We ran r2SCAN meta-GGA on SrNi₅Ge₃ [Cmcm, No. 63] and found that its V/N is 15.0 Å³ per atom.

When Be₂AlB₂ [I4/mmm, No. 139] is calculated with r2SCAN meta-GGA, the V/N is 8.2 Å³ per atom.

We ran DFT (PBE) on CeRu₂Si₂ [I4/mmm, No. 139] and found that its V/N is 17.2 Å³ per atom. Measurements on it find a volume of 17.15 Å³/atom (diffraction).

We ran r2SCAN meta-GGA on NiBe₂ [P6₄22, No. 181] and found that its V/N is 8.5 Å³ per atom.